bixbyite-type Tm2S3, r²SCAN-relaxed geometry by G0W0@HSE06 (remark: 4f levels left out) => calculated minimum direct band gap 4.05 eV
NaAlGe (P4/nmm) by r2SCAN0 => calculated minimum direct band gap 0.52 eV
orthorhombic LiInS2 (Pna21) by r2SCAN0 => calculated minimum direct band gap 4.36 eV; vs observed: band gap = 3.72 eV (orthorhombic wurtzite-type (beta-NaFeO2 type), single crystal, 80 K, optical absorption edge)
cubic SiP2O7 (Pa-3) by MS2 => calculated minimum direct band gap 6.46 eV
tetragonal Tl2Ba2CaCu2O8 (I4/mmm) by hybrid DFT (HSE06) => calculated minimum direct band gap 1.80 eV
Rh2O3 (R-3c), on the r2SCAN structure by hybrid DFT (HSE06) => calculated minimum direct band gap 2.71 eV; vs observed: Rh2O3 (III, Pbca): band gap = 1.2 eV
monoclinic NaSb (P21/c) by r2SCANh => calculated minimum direct band gap 1.26 eV; vs observed: band gap = 0.82 eV
rock-salt YbTe by hybrid DFT (HSE06) => calculated minimum direct band gap 1.76 eV